According to MS-B86bl, magnesium germanide (P-62m) (remark: doubtful: it includes the strain energy of another functional's geometry) has an E_form of -0.22 eV per atom. Experiment gives Mg2Ge (Fm-3m) a formation enthalpy of -120 kJ/mol (most negative of the published measurements).
According to MACE-MPA-0 (machine-learned potential), Bi3 La4 Mg4 O2 Sb1 (Amm2) has an E_form of -1.31 eV per atom.
According to PET-OMat-S (machine-learned potential), Fe4 S4 Se3 Te1 (Cm) has an E_form of -0.34 eV per atom.
At the DFT-HSE06 level, Au1 Br3 I2 K2 (P1) shows an E_form of -1.02 eV per atom.